Formula  Symmetry  System  Functional  Result  lab value
trigonal AlBNP  P3m1  under an applied pressure of 5 GPa  PBE  a-axis length 3.143 Å; c 5.281 Å; volumetric mass density 3.042 g cm⁻³; ⟨dNN⟩ 1.763 Å; mean bond length between the Al site and its 3 nearest neighbours 1.897 Å  -
tetragonal AlBiO₃  P4mm  under an applied pressure of 2 GPa  rev-vdW-DF2  a-axis length 3.648 Å; c 4.353 Å; volumetric mass density 8.137 g cm⁻³; ⟨dNN⟩ 1.938 Å; mean bond length between the Al site and its 5 nearest neighbours 1.861 Å  AlBiO3 (perovskite, R3c) at ambient pressure: density = 8.201 g/cm³ (from unit-cell volume)
tetragonal LiNaCl₂  P4/mmm  -  PBE  a-axis length 3.863 Å; c 5.457 Å; volumetric mass density 2.056 g cm⁻³; ⟨dNN⟩ 2.729 Å; min. Li–1NN distance 2.729 Å; maximum first-shell bond length around lithium 2.732 Å  -
monoclinic SrC₂N₂Se₂  C2/c  -  PBEsol  a-axis length 10.40 Å; unit cell dimension b 6.675 Å; c 8.115 Å; volumetric mass density 3.507 g cm⁻³; ⟨dNN⟩ 1.567 Å; β (conventional cell) 90.23 deg  -
hexagonal CO₂  P6₂22  under an applied pressure of 9 GPa  r²SCAN  a-axis length 4.192 Å; c 4.594 Å; volumetric mass density 3.136 g cm⁻³; ⟨dNN⟩ 1.372 Å; min. C–1NN distance 1.372 Å; maximum first-shell bond length around carbon 1.372 Å  CO2 (solid, Pa-3) at ambient pressure: density = 1530 kg/m³ (194 K)
orthorhombic NbTaO₅  Pmc2₁  [010] axis strained uniaxially by -1.5%  PBE  a-axis length 3.591 Å; unit cell dimension b 5.671 Å; c 12.15 Å; volumetric mass density 4.750 g cm⁻³; ⟨dNN⟩ 1.864 Å; min. Ta–1NN distance 1.820 Å  -
monoclinic ZnCdMg₂Te₄  Pm  -  PBEsol  a-axis length 7.791 Å; unit cell dimension b 4.494 Å; c 7.794 Å; volumetric mass density 4.753 g cm⁻³; ⟨dNN⟩ 2.712 Å; β (conventional cell) 109.4 deg  -
tetragonal Al₂LuLaO₆  I-42m  (001)-plane biaxial strain: +2%  r²SCAN  a-axis length 5.362 Å; c 7.421 Å; volumetric mass density 7.221 g cm⁻³; ⟨dNN⟩ 1.995 Å; min. La–1NN distance 2.473 Å; maximum first-shell bond length around lanthanum 2.882 Å  -
orthorhombic Ni₂FeMn  Pmmm  (100)-plane biaxial strain: -2%  PBE  a-axis length 2.672 Å; unit cell dimension b 3.363 Å; c 5.151 Å; volumetric mass density 8.186 g cm⁻³; ⟨dNN⟩ 2.498 Å; min. Mn–1NN distance 2.516 Å  -
SnSi4C3Ge2  R3m  -  r2SCAN+rVV10  a-axis length 3.141 Å; c 52.08 Å; volumetric mass density 4.617 g cm⁻³; ⟨dNN⟩ 2.077 Å  -
trigonal Te  -  under an applied pressure of 1.5 GPa  PBE+D3(BJ)  a-axis length 4.222 Å; c 5.952 Å; volumetric mass density 6.917 g cm⁻³; volumetric strain -3.558 %  Te (hexagonal (trigonal symmetry), P3121) at ambient pressure: density = 6.24 g/cm³ (298 K); Te (α (γSe type), P3121) at ambient pressure: a = 4.457, c = 5.926 Å (298 K)
rhombohedral Al₄C₃  R-3m  (0001)-plane biaxial strain: +1.5%  PBEsol  a-axis length 3.389 Å; c 24.88 Å; volumetric mass density 2.898 g cm⁻³; ⟨dNN⟩ 1.977 Å; min. C–1NN distance 1.920 Å; maximum first-shell bond length around carbon 2.193 Å  unstrained Al4C3 (R-3m): a = 3.33, c = 24.89 Å (X-ray diffraction), density = 2.99 g/cm³ (theoretical density)
monoclinic TiSrGeO₅  P2₁/c  (001)-plane biaxial strain: -2.4%  PBEsol  a-axis length 6.626 Å; unit cell dimension b 8.831 Å; c 7.252 Å; volumetric mass density 4.857 g cm⁻³; ⟨dNN⟩ 1.851 Å; min. Sr–1NN distance 2.407 Å  TiSrGeO5 (P21/c): a = 6.785 Å (298 K, powder X-ray diffraction, on the paper's own axes)
orthorhombic Sn₂NiAg₅  Pmm2  [001] axis strained uniaxially by +1.6%  LDA  a-axis length 4.560 Å; unit cell dimension b 5.653 Å; c 5.185 Å; volumetric mass density 10.38 g cm⁻³; ⟨dNN⟩ 2.755 Å; min. Sn–1NN distance 2.677 Å  -
orthorhombic TaScMg₂  Pmm2  (001)-plane biaxial strain: +0.8%  PBEsol  a-axis length 2.925 Å; unit cell dimension b 5.317 Å; c 5.213 Å; volumetric mass density 5.622 g cm⁻³; ⟨dNN⟩ 2.918 Å; min. Sc–1NN distance 2.925 Å  -
rhombohedral AlAgSSe  R3m  -  PBE  a-axis length 4.086 Å; c 20.04 Å; volumetric mass density 4.229 g cm⁻³; ⟨dNN⟩ 2.338 Å; min. S–1NN distance 2.162 Å; maximum first-shell bond length around sulfur 2.162 Å  -